According to r²SCAN, tetragonal Sn$_{2}$Cu$_{3}$Sb (space group P4/mmm, no. 123) (remark: doubtful) has a lattice parameter c of 11.31 angstrom.
At the r²SCAN level, tetragonal Ir$_{2}$SrSi$_{2}$ (space group I4/mmm, no. 139) (-1.5% uniaxial strain along [100]) shows a lattice parameter c of 10.52 angstrom, a D$_{calc}$ of 9.856 g/cm3, a mean nearest-neighbor separation of 2.551 angstrom, a minimum distance from Ir to its nearest neighbors of 2.381 angstrom, a largest Ir–ligand distance in the first coordination shell of 2.407 angstrom and an average transverse strain of 0.472 %.
According to HSE, SnGeSeTe (space group R3m) (+1% biaxial strain in the (10-10) plane) has a lattice parameter c of 21.98 angstrom, a D$_{calc}$ of 5.888 g/cm3, a mean nearest-neighbor separation of 2.818 angstrom, a minimum distance from Te to its nearest neighbors of 2.823 angstrom, a largest Te–ligand distance in the first coordination shell of 2.844 angstrom and an ε$_{⊥}$ (normal to the (10$\bar{1}$0) plane) of -0.681 %.
According to r²SCAN, hexagonal GaNb$_{2}$Si (space group P6$_{3}$/mmc, no. 194) (remark: doubtful) has a lattice parameter c of 12.96 angstrom.
In the lab, unstrained URhGa5 (HoGa5Co type, P4/mmm) shows a = 4.299, c = 6.8 Å. At the r²SCAN level, URhGa$_{5}$ (space group P4/mmm, #123) (under uniaxial strain of +2.4% in the [100] direction) shows a lattice parameter c of 6.665 angstrom, a D$_{calc}$ of 9.139 g/cm3, a mean nearest-neighbor separation of 2.653 angstrom, a minimum distance from U to its nearest neighbors of 2.925 angstrom, a largest U–ligand distance in the first coordination shell of 3.332 angstrom and an average transverse strain of -0.453 %.
According to r²SCAN, tetragonal Co$_{2}$RhTa (space group P4/mmm, no. 123) (-2% biaxial strain in the (100) plane) has a lattice parameter c of 3.598 angstrom, a D$_{calc}$ of 13.43 g/cm3, a mean nearest-neighbor separation of 2.560 angstrom, a minimum distance from Co to its nearest neighbors of 2.560 angstrom, a largest Co–ligand distance in the first coordination shell of 2.628 angstrom and an ε$_{⊥}$ (normal to the (100) plane) of 1.898 %.
According to HSE, tetragonal GaNaS$_{2}$ (space group I$\bar{4}$2d, no. 122) (remark: doubtful: two programs disagree under PBEsol) has a lattice parameter c of 9.335 angstrom.
At the r²SCAN level, tetragonal Ga$_{3}$Zn$_{4}$CuY$_{2}$ (space group P$\bar{4}$m2, no. 115) (-1% biaxial strain in the (100) plane) shows a lattice parameter c of 10.40 angstrom, a D$_{calc}$ of 6.822 g/cm3, a mean nearest-neighbor separation of 2.564 angstrom, a minimum distance from Y to its nearest neighbors of 3.115 angstrom, a largest Y–ligand distance in the first coordination shell of 3.354 angstrom and an ε$_{⊥}$ (normal to the (100) plane) of 0.670 %.
In experiments on unstrained MnGdSi (P4/nmm), a = 4.009, c = 7.183 Å (powder X-ray diffraction). According to GGA-PBEsol, tetragonal MnGdSi (space group P4/nmm, no. 129) (+1% biaxial strain in the (100) plane) has a lattice parameter c of 7.126 angstrom, a D$_{calc}$ of 7.341 g/cm3, a mean nearest-neighbor separation of 2.567 angstrom, a minimum distance from Si to its nearest neighbors of 2.391 angstrom, a largest Si–ligand distance in the first coordination shell of 2.403 angstrom and an ε$_{⊥}$ (normal to the (100) plane) of -0.945 %.
At the GGA-PBEsol level, rhombohedral In$_{2}$LaTlCl$_{6}$ (space group R3, no. 146) (remark: doubtful) shows a lattice parameter c of 19.40 angstrom.
Experimentally, unstrained BeO (rutile, P42/mnm) has a density of 2.69 g/cm³ (high-temperature form, above about 2050 C). Experimentally, unstrained BeO (tetragonal, rutile-like, P42/mnm) has c = 2.74 Å (high-temperature phase, above 2050-2150 C). At the HSE level, beta-BeO (-2% uniaxial strain along [100]) shows a lattice parameter c of 2.688 angstrom, a D$_{calc}$ of 2.960 g/cm3, a mean nearest-neighbor separation of 1.610 angstrom, a minimum distance from O to its nearest neighbors of 1.610 angstrom, a largest O–ligand distance in the first coordination shell of 1.666 angstrom and an average transverse strain of 0.498 %.
Experimentally, Pt2Si3 (P63/mmc) has a = 3.841, c = 11.924 Å (film, X-ray diffraction). According to r²SCAN, hexagonal Pt$_{2}$Si$_{3}$ (space group P6$_{3}$/mmc, no. 194) (+3% biaxial strain in the (10-10) plane) has a lattice parameter c of 12.38 angstrom, a D$_{calc}$ of 9.630 g/cm3, a mean nearest-neighbor separation of 2.474 angstrom, a minimum distance from Pt to its nearest neighbors of 2.433 angstrom, a largest Pt–ligand distance in the first coordination shell of 2.793 angstrom and an ε$_{⊥}$ (normal to the (10$\bar{1}$0) plane) of -3.068 %.
According to GGA-PBEsol, tetragonal Au$_{2}$Pt$_{9}$Mn (space group P4/mmm, no. 123) (-1.5% biaxial strain in the (100) plane) has a lattice parameter c of 11.66 angstrom, a D$_{calc}$ of 20.35 g/cm3, a mean nearest-neighbor separation of 2.719 angstrom, a minimum distance from Mn to its nearest neighbors of 2.672 angstrom, a largest Mn–ligand distance in the first coordination shell of 2.778 angstrom and an ε$_{⊥}$ (normal to the (100) plane) of 2.029 %.
At the r²SCAN level, tetragonal SnZrSe$_{2}$S$_{2}$ (space group P$\bar{4}$, no. 81) (+1.6% biaxial strain in the (110) plane) shows a lattice parameter c of 10.82 angstrom, a D$_{calc}$ of 3.749 g/cm3, a mean nearest-neighbor separation of 2.468 angstrom, a minimum distance from S to its nearest neighbors of 2.408 angstrom, a largest S–ligand distance in the first coordination shell of 2.427 angstrom and an ε$_{⊥}$ (normal to the (110) plane) of -1.436 %.
Measurements on unstrained TlKCl4 (I41/a) find a = 6.892, c = 15.327 Å (diffraction). At the HSE level, tetragonal TlKCl$_{4}$ (space group I4$_{1}$/a, no. 88) (+1.5% biaxial strain in the (100) plane) shows a lattice parameter c of 15.94 angstrom, a D$_{calc}$ of 3.252 g/cm3, a mean nearest-neighbor separation of 2.582 angstrom, a minimum distance from Cl to its nearest neighbors of 2.446 angstrom, a largest Cl–ligand distance in the first coordination shell of 2.447 angstrom and an ε$_{⊥}$ (normal to the (100) plane) of -1.351 %.
At the r2SCAN+rVV10 level, monoclinic Mg$_{2}$Ge$_{2}$Se$_{3}$Te$_{3}$ (space group Cm, no. 8) (+2% biaxial strain in the (001) plane) (remark: doubtful: the cell's symmetry or starting geometry may have kept it from a lower structure) shows a lattice parameter c of 7.296 angstrom, a D$_{calc}$ of 5.123 g/cm3, a mean nearest-neighbor separation of 2.665 angstrom, a minimum distance from Se to its nearest neighbors of 2.585 angstrom, a largest Se–ligand distance in the first coordination shell of 3.257 angstrom and an ε$_{⊥}$ (normal to the (001) plane) of -5.374 %.
At the r²SCAN level, tetragonal Al$_{2}$PdCaGe (space group I4mm, no. 107) (remark: doubtful) shows a lattice parameter c of 11.44 angstrom.
According to GGA-PBEsol, tetragonal Al$_{2}$CaS$_{4}$ (space group I422, no. 97) (-0.8% uniaxial strain along [100]) has a lattice parameter c of 5.862 angstrom, a D$_{calc}$ of 2.498 g/cm3, a mean nearest-neighbor separation of 2.366 angstrom, a minimum distance from Ca to its nearest neighbors of 2.994 angstrom, a largest Ca–ligand distance in the first coordination shell of 3.029 angstrom and an average transverse strain of 0.229 %.
At the r²SCAN level, rhombohedral Ti$_{4}$HfC$_{5}$ (space group R$\bar{3}$m, no. 166) (+1.5% uniaxial strain along [11-20]) shows a lattice parameter c of 37.90 angstrom, a D$_{calc}$ of 6.649 g/cm3, a mean nearest-neighbor separation of 2.186 angstrom, a minimum distance from Ti to its nearest neighbors of 2.177 angstrom, a largest Ti–ligand distance in the first coordination shell of 2.201 angstrom and an average transverse strain of -0.293 %.
At the GGA-PBEsol level, Zr2PdMn3Al2 (space group P3m1) (+1.6% biaxial strain in the (10-10) plane) shows a lattice parameter c of 8.291 angstrom, a D$_{calc}$ of 6.479 g/cm3, a mean nearest-neighbor separation of 2.552 angstrom, a minimum distance from Pd to its nearest neighbors of 2.530 angstrom, a largest Pd–ligand distance in the first coordination shell of 2.892 angstrom and an ε$_{⊥}$ (normal to the (10$\bar{1}$0) plane) of -1.513 %.
In the lab, unstrained Mo3Te4 (R-3) shows a = 10.2, c = 11.65 Å. At the r²SCAN level, Mo3Te4 (space group R-3) (-0.8% biaxial strain in the (11-20) plane) shows a lattice parameter c of 11.80 angstrom, a D$_{calc}$ of 7.221 g/cm3, a mean nearest-neighbor separation of 2.712 angstrom, a minimum distance from Te to its nearest neighbors of 2.737 angstrom, a largest Te–ligand distance in the first coordination shell of 2.898 angstrom and an ε$_{⊥}$ (normal to the (11$\bar{2}$0) plane) of 0.775 %.
At the r²SCAN level, tetragonal MoTi$_{4}$ (space group I4/m, no. 87) (+1% uniaxial strain along [100]) shows a lattice parameter c of 3.205 angstrom, a D$_{calc}$ of 5.663 g/cm3, a mean nearest-neighbor separation of 2.660 angstrom, a minimum distance from Mo to its nearest neighbors of 2.637 angstrom, a largest Mo–ligand distance in the first coordination shell of 2.694 angstrom and an average transverse strain of -0.430 %.
At the r2SCAN+rVV10 level, Pb2H2Cl4 (space group P21/c) (remark: doubtful) shows a lattice parameter c of 9.101 angstrom.
When unstrained MoNi4 (I4/m) is measured, a = 5.72, c = 3.564 Å. At the r²SCAN level, MoNi4 (space group I4/m) (-2% biaxial strain in the (110) plane) shows a lattice parameter c of 3.452 angstrom, a D$_{calc}$ of 9.867 g/cm3, a mean nearest-neighbor separation of 2.457 angstrom, a minimum distance from Mo to its nearest neighbors of 2.474 angstrom, a largest Mo–ligand distance in the first coordination shell of 2.570 angstrom and an ε$_{⊥}$ (normal to the (110) plane) of 2.171 %.